Calculated properties

YZrIr2Al [I-4m2], +1.2% uniaxial strain along [001] / DFT-r2SCAN / electronic density of states near the Fermi level (within about 0.2 eV) 0.689 states/eV per atom / energy relative to the unstrained structure 1.288 meV atom⁻¹ / σ (uniaxial, tension positive) 1.615 GPa
Zn2BeSeTeS [Cm, monoclinic] / DFT-PBEsol / lowest optical-branch frequency at the BZ center (negative for an imaginary mode) 45.28 cm^-1 / relative permittivity ε_r (electronic contribution, averaged over directions) 7.210 / long-wavelength index of refraction (isotropic average) 2.685
Ba4SrAu2S7O [Cm] / DFT-r2SCAN / cell volume per atom 26.5 A^3/atom
GaY2Si2 [Immm, orthorhombic] / DFT-HSE06 / electronic density of states near the Fermi level (within about 0.2 eV) 0.398 states/eV per atom / Hill-averaged shear modulus G_H 55.59 GPa / Hill Young's modulus E_H 137.4 GPa / ν_H 0.236 / aggregate compressional wave velocity V_P 5.694 km s⁻¹ / polycrystalline shear wave velocity 3.348 km s⁻¹
Zn3CdO4 [R3m, rhombohedral], (11-20) plane strained biaxially by -2.4%, remaining dimensions unchanged / DFT-HSE06 / nearest-neighbor distance averaged over all atoms 1.960 Å / shortest Cd–neighbor distance in the first coordination shell 2.108 Å / distance from cadmium to the furthest atom in its first coordination sphere 2.157 Å
cinnabar-type mercury(II) oxide / r2SCAN+D3(BJ) (remark: doubtful) / nearest-neighbor distance averaged over all atoms 2.036 Å / shortest Hg–neighbor distance in the first coordination shell 2.036 Å / distance from mercury to the furthest atom in its first coordination sphere 2.036 Å
Ag2HgSiS2Se2 [Fmm2] / DFT-HSE06 / calculated E_gap 1.09 eV
AuAgCu10 [C2/m, monoclinic] / EAM (force field) / cell volume per atom 12.9 A^3/atom
CV2 [P-3m1, trigonal] / DFT-HSE06 / cell volume per atom 10.5 A^3/atom [experimental value: CV2 (Pbcn): volume = 10.99 Å³/atom (diffraction)]
SnTaS2Se2 [P3m1, trigonal] / rVV10 (remark: without LO-TO splitting) / highest phonon wavenumber at q = 0 (without LO–TO splitting) 330 cm^-1
Al5Ir [Pmmm, orthorhombic], biaxial ε_∥ = +2.4%, (010) plane / MS2 / electronic density of states near the Fermi level (within about 0.2 eV) 0.354 states/eV per atom
V2ScYO8 [I-4m2, tetragonal] / DFT (LDA) (remark: doubtful: it includes the strain energy of another functional's geometry) / enthalpy of mixing ΔH_mix from the I41/amd end members YVO4 and ScVO4 15.93 meV atom⁻¹
Ga2SeTe2 [R-3m, rhombohedral], keeping the Sb2SeTe2 lattice / rVV10 / electronic density of states near the Fermi level (within about 0.2 eV) 0.621 states/eV per atom
CdSnSe2 [P4/mmm] / DFT-PBEsol / electronic density of states near the Fermi level (within about 0.2 eV) 0.201 states/eV per atom
VTaN [P-3m1, trigonal] / DFT-r2SCAN / phonon-limited in-plane resistivity ρ_ab at room temperature 33.49 uOhm cm / phonon-limited electrical resistivity ρ_c at room temperature 36.55 uOhm cm / electron-phonon coupling strength λ 0.587 / electron mean free path (EMFP) at room temperature 3.698 nm
AlB2-type niobium diboride, shear strain of +2.4% between the [11-20] and [0001] directions / DFT-HSE06 / electronic density of states near the Fermi level (within about 0.2 eV) 0.279 states/eV per atom / mean Fermi speed 9.858 10⁵ m/s / energy relative to the unstrained structure 3.695 meV atom⁻¹ / shear component of the stress tensor 5.729 GPa